{"compound": "intermetallic Ta2Os4PtAu", "space_group": "I4/mmm, no. 139", "method": "DFT-PBE", "cell volume per atom [A^3/atom]": 15.5}
{"compound": "Pb3I5Br", "space_group": "P-1", "method": "DFT-PBE", "cell volume per atom [A^3/atom]": 66.7}
{"compound": "intermetallic SrNiZn", "space_group": "C2/m, no. 12", "method": "DFT-r2SCAN", "cell volume per atom [A^3/atom]": 21.5}
{"compound": "intermetallic YRh2Al3", "space_group": "P6/mmm, no. 191", "method": "DFT-r2SCAN", "cell volume per atom [A^3/atom]": 17.0}
{"compound": "Zr6CCl14", "space_group": "Cmce, no. 64", "method": "r2SCAN+rVV10", "cell volume per atom [A^3/atom]": 24.1, "measured": "volume 24.31 Å³/atom (diffraction)"}
{"compound": "PbF3 (lead fluoride)", "space_group": "R-3, no. 148", "method": "DFT-PBE", "cell volume per atom [A^3/atom]": 15.0}
{"compound": "Bi8Te3 (bismuth telluride)", "space_group": "R-3m, no. 166", "method": "DFT-PBE", "cell volume per atom [A^3/atom]": 36.3}
{"compound": "VWC2", "space_group": "R3m", "method": "DFT-r2SCAN", "cell volume per atom [A^3/atom]": 9.7}
{"compound": "Zr3Te2", "space_group": "I4/mmm", "method": "r2SCAN+D4", "cell volume per atom [A^3/atom]": 26.0}
{"compound": "ScSn2TaO6 (scandium tin tantalum oxide)", "space_group": "R3m, no. 160", "method": "r2SCAN+rVV10", "cell volume per atom [A^3/atom]": 13.7}
{"compound": "intermetallic LuZrRhZn", "space_group": "P4/nmm, no. 129", "method": "DFT-r2SCAN", "cell volume per atom [A^3/atom]": 19.1}
{"compound": "K3Ta(O2)4 (potassium tetraperoxotantalate)", "space_group": "I-42m, no. 121", "method": "DFT-r2SCAN", "cell volume per atom [A^3/atom]": 15.0}
{"compound": "U3ZrN4 (uranium zirconium nitride)", "space_group": "Pm-3m, no. 221", "method": "DFT-r2SCAN", "cell volume per atom [A^3/atom]": 13.9}
{"compound": "K2CoAs2 (potassium cobalt arsenide)", "space_group": "Cmcm, no. 63", "method": "r2SCAN+rVV10", "cell volume per atom [A^3/atom]": 27.5}
{"compound": "Zr3S2Cl6", "space_group": "P-3m1, no. 164", "method": "DFT-PBEsol", "cell volume per atom [A^3/atom]": 24.9}
{"compound": "intermetallic ScCo5", "space_group": "F-43m, no. 216", "method": "DFT-r2SCAN", "cell volume per atom [A^3/atom]": 12.5}